SrTaF7 (P21/m); TASK; computed band gap: 7.18 eV
Pb4MgS5 (R-3m), on the lattice of Pb4CdS5; LDA; computed band gap: 0.34 eV
SnWMoTe6 (Cm); HISS; computed band gap: 0.00 eV
La2CuSi (Amm2); HISS+SOC; computed band gap: 0.00 eV
Sr2CaPbS4 (P2/m); DD-r2SCANH; computed band gap: 3.67 eV
SnSiO4 (Cmmm), biaxial ε∥ = -3%, (001) plane; GW (G0W0 from r2SCAN); computed band gap: 5.29 eV
GaAl2As3 (Imm2); r2SCAN; computed band gap: 1.79 eV
Mo (Im-3m), +3% uniaxial strain along [001]; r2SCAN-L; computed band gap: 0.00 eV [observed: unstrained Mo (Im-3m): band gap 0 eV (a metal, no gap)]
HfCoGe2 (P4/nmm), biaxial ε∥ = +3%, (110) plane; HSE06; computed band gap: 0.00 eV
ErZrTi2P2 (I4mm); HSE12s; computed band gap: 0.00 eV
NiAs-type MgS (P63/mmc); r2SCAN; computed band gap: 4.07 eV
HgP2 (Pna21), -0.75% strain applied along the [001] axis; PBEsol; computed band gap: 1.19 eV